Computed values

compound	space group	case	theory	remark	result	measured
BaO2F	R3m, #160	neutral vacant O site (5-fold site), 32-atom cell	r²SCAN	-	mean outward shift of the defect site's first shell of neighbours -1.613 Å; largest shift of a host atom 1.613 Å	-
Ti4SiC2S (11-20)	P-6m2, #187	6.2 Å film	LDA	-	work function 3.6 eV	-
KLiRhF6 (11-20)	P312, #149	10.5 Å film	HSE06	-	ionization energy 7.9 eV	-
ReB2-type ruthenium diboride (10-10)	-	10.0 Å film	LDA	-	calculated band gap 0.0 eV	bulk RuB2 (orthorhombic layered, puckered boron honeycomb, Pmmn): band gap = 0 eV (metallic, no gap)
AuO (001)	C2/c, #15	5.1 Å film	r²SCAN	-	ionization energy 6.3 eV	-
Y3Sc4N7	R-3m, #166	neutral vacant Y site (site 1 of 2), 42-atom cell	r2SCAN+D3(BJ)	doubtful: the moment doesn't fit the electron count, so bands are partly filled on this k-mesh	net spin moment of the cell 1.875 μB; largest spin moment on one atom 0.382 μB	-
RbCl2	I4/mmm, #139	neutral vacant Rb site, 30-atom cell	HSE06	-	calculated widest gap near the Fermi level 3.152 eV; calculated gap between filled and empty levels 0.000 eV; net spin moment of the cell 1 μB; largest spin moment on one atom 0.220 μB	-
SrCaIrPtSn4	Amm2, #38	-	PBEsol	-	energy of formation -0.7 eV/atom	-